First-principles data

- tetrataenite (FeNi): PBE magnetic moment 1.66 μB/atom; vs measured: FeNi (alloy, Fm-3m): saturation moment per atom = 1.64 μB (magnetic induction)